GGA-PBEsol run on In3P2As (space group No. 44) (remark: without LO-TO splitting) finished: highest zone-center phonon = 322 cm⁻¹
PW91 run on CoCl2, two-dimensional crystal, -1.5% uniaxial strain along a shortest lattice vector (remark: without LO-TO splitting) finished: highest zone-center phonon = 256 cm⁻¹
PBEsol+D3 run on NaCl-type CsF, +3% biaxial strain in the (001) plane, other dimensions held (remark: without LO-TO splitting) finished: highest zone-center phonon = 123 cm⁻¹; vs experiment: CsF (Fm-3m): highest zone-centre phonon = 127 cm⁻¹ (film, far-infrared transmission)
GGA-PBEsol run on KSr2AsI2 (space group P-6m2), on the lattice of RbSr2AsI2 (remark: without LO-TO splitting) finished: highest zone-center phonon = 172 cm⁻¹
PET-MAD-S 1.6 (machine-learned potential) run on WVO5 (space group No. 107) (remark: without LO-TO splitting) finished: highest zone-center phonon = 984 cm⁻¹
GGA-PBEsol run on sulvanite-type VCu3Se4 (remark: without LO-TO splitting) finished: highest zone-center phonon = 346 cm⁻¹; vs experiment: VCu3Se4 (P-43m): highest zone-centre phonon = 343.3 cm⁻¹ (nanostructure, Raman)
PET-OMat-S+D3(BJ) (machine-learned potential) run on AlIrRuTi (space group No. 99) (remark: without LO-TO splitting) finished: highest zone-center phonon = 417 cm⁻¹
PET-OMat-S (machine-learned potential) run on TaScMg2 (space group No. 25) (remark: without LO-TO splitting) finished: highest zone-center phonon = 305 cm⁻¹
PET-OMat-S (machine-learned potential) run on Sn2CuPt (space group No. 164) (remark: without LO-TO splitting) finished: highest zone-center phonon = 217 cm⁻¹
GGA-PBEsol run on NbLaC2 (space group No. 123), on the lattice of ScNbC2 (remark: without LO-TO splitting) finished: highest zone-center phonon = 709 cm⁻¹
MACE-MPA-0 (machine-learned potential) run on SnBeCTe (space group No. 24) (remark: without LO-TO splitting) finished: highest zone-center phonon = 693 cm⁻¹
optB88-vdW run on Na3As (space group No. 225), -1.5% uniaxial strain along [110], other dimensions held (remark: without LO-TO splitting) finished: highest zone-center phonon = 199 cm⁻¹
MACE-MPA-0 (machine-learned potential) run on alpha-BiB3O6 (space group C2) (remark: without LO-TO splitting) finished: highest zone-center phonon = 1376 cm⁻¹; vs experiment: highest zone-centre phonon = 1484 cm⁻¹ (single crystal, 300 K, polarized infrared reflectivity)
GGA-PBEsol run on Hg2ZnCdTe4 (space group No. 111), +3% uniaxial strain along [001], other dimensions held (remark: without LO-TO splitting) finished: highest zone-center phonon = 158 cm⁻¹
GGA-PBEsol run on cubic Rb2Se (remark: without LO-TO splitting) finished: highest zone-center phonon = 100 cm⁻¹
MACE-MPA-0 (machine-learned potential) run on AlPN2 (space group No. 160) (remark: without LO-TO splitting) finished: highest zone-center phonon = 616 cm⁻¹
GGA-PBEsol run on α-Ga2O3 (space group R-3c) (remark: without LO-TO splitting) finished: highest zone-center phonon = 670 cm⁻¹; vs experiment: Ga2O3 (corundum, R-3c): highest zone-centre phonon = 686.7 cm⁻¹ (film, Raman scattering)
GGA-PBEsol run on SrBiSbO6 (space group P312), at 5 GPa (remark: without LO-TO splitting) finished: highest zone-center phonon = 653 cm⁻¹
PET-OMat-S (machine-learned potential) run on CoRh (space group No. 187), +3% biaxial strain in the (0001) plane, other dimensions held (remark: without LO-TO splitting) finished: highest zone-center phonon = 236 cm⁻¹
GGA-PBE run on Li2GeO3 (space group No. 36) (remark: without LO-TO splitting) finished: highest zone-center phonon = 765 cm⁻¹
MACE-MPA-0 (machine-learned potential) run on HfAl2MgO6 (space group No. 123) (remark: without LO-TO splitting) finished: highest zone-center phonon = 841 cm⁻¹
RPBE run on fluorite-type Al2Pt (remark: without LO-TO splitting) finished: highest zone-center phonon = 281 cm⁻¹
GGA-PBEsol run on Al3PAs2 (space group Cmc21), +1.5% uniaxial strain along [010] (remark: without LO-TO splitting) finished: highest zone-center phonon = 414 cm⁻¹
r²SCAN run on MgCa3LiB3N6 (space group No. 166), +3.6% biaxial strain in the (0001) plane, other dimensions held (remark: without LO-TO splitting) finished: highest zone-center phonon = 1736 cm⁻¹
PET-OMAD-S (machine-learned potential) run on WHfN2 (space group No. 12) (remark: without LO-TO splitting) finished: highest zone-center phonon = 603 cm⁻¹
GGA-PBE run on GaYO3 (space group No. 156) (remark: without LO-TO splitting) finished: highest zone-center phonon = 666 cm⁻¹
PET-OMat-S (machine-learned potential) run on B1 LaAs (remark: without LO-TO splitting) finished: highest zone-center phonon = 111 cm⁻¹
SevenNet-l3i5 (machine-learned potential) run on ScAuZr2O6 (space group I-42m) (remark: without LO-TO splitting) finished: highest zone-center phonon = 759 cm⁻¹
GGA-PBEsol run on ZnMgGe2O6 (space group No. 146) (remark: without LO-TO splitting) finished: highest zone-center phonon = 681 cm⁻¹
GGA-PBEsol run on AgRu (space group No. 123) (remark: without LO-TO splitting) finished: highest zone-center phonon = 215 cm⁻¹
r²SCAN run on Al2NP (space group No. 156) (remark: without LO-TO splitting) finished: highest zone-center phonon = 661 cm⁻¹
GGA-PBE run on LiBiTe2 (space group R-3m) (remark: without LO-TO splitting) finished: highest zone-center phonon = 182 cm⁻¹